First-principles data

Formula; Symmetry; Case; Theory; Remark; Result; observed
L12 TaCo3; Pm-3m; -1% uniaxial strain along [001]; revPBE; -; "density of states within about 0.2 eV of the Fermi level 0.910 states/eV per atom; mean Fermi velocity 2.631 10⁵ m/s"; -
NbTaC2; P4/nmm; -; DFT-r2SCAN; -; "density of states within about 0.2 eV of the Fermi level 0.333 states/eV per atom; shear modulus (Hill average) 218.0 GPa; Young's modulus (Hill average) 534.7 GPa; elastic constant C11 604.3 GPa; elastic constant C12 246.3 GPa; elastic constant C13 130.4 GPa"; -
L12 Ni3Si; -; [111] axis strained uniaxially by +0.8%; DFT-PBE; -; theoretical band gap 0.00 eV; unstrained Ni3Si (Pm-3m): band gap = 0 eV (metallic, no gap)
PbTiSe3; P4mm; -; MACE-MPA-0 (machine-learned potential); -; energy of formation -0.75 eV per atom; -
rock-salt BaSe; No. 225; [111] axis strained uniaxially by -1%; DFT-PBEsol; -; volume 35.3 Å³ per atom; unstrained BaSe (Fm-3m): volume = 35.94 Å³/atom (diffraction)
InB3N4; No. 215; -; DFT-PBEsol; -; "shear modulus (Hill average) 150.3 GPa; Young's modulus (Hill average) 381.9 GPa; elastic constant C11 457.3 GPa; elastic constant C12 187.7 GPa; elastic constant C44 161.6 GPa"; -
MgGeN2; No. 166; -; PET-OMat-S (machine-learned potential); -; volume 9.7 Å³ per atom; -
beta-brass (CuZn); -; -1% biaxial strain parallel to (111); SevenNet-0 (machine-learned potential); without LO-TO splitting; top optical phonon 189 cm⁻¹; -
ordered Sn0.5Ge0.25Si0.25; No. 115; -; DFT (LDA); -; energy of formation 0.10 eV per atom; -
ScInGaN3; P3m1; -; PET-OMAD-S (machine-learned potential); -; "shear modulus (Hill average) 93.32 GPa; Young's modulus (Hill average) 241.3 GPa; elastic constant C11 342.4 GPa; elastic constant C12 149.9 GPa; elastic constant C13 97.64 GPa; elastic constant C33 372.4 GPa"; -
antifluorite Li2S; -; external pressure of 20 GPa; DFT-PBEsol; -; "shear modulus (Hill average) 45.32 GPa; Young's modulus (Hill average) 119.6 GPa; elastic constant C11 160.7 GPa; elastic constant C12 85.72 GPa; elastic constant C44 51.44 GPa"; -
TiMo3; P4/mmm; -; PET-MAD-S 1.6 (machine-learned potential); -; "shear modulus (Hill average) 76.59 GPa; Young's modulus (Hill average) 198.2 GPa; elastic constant C11 296.5 GPa; elastic constant C12 99.81 GPa; elastic constant C13 100.1 GPa; elastic constant C33 251.4 GPa"; -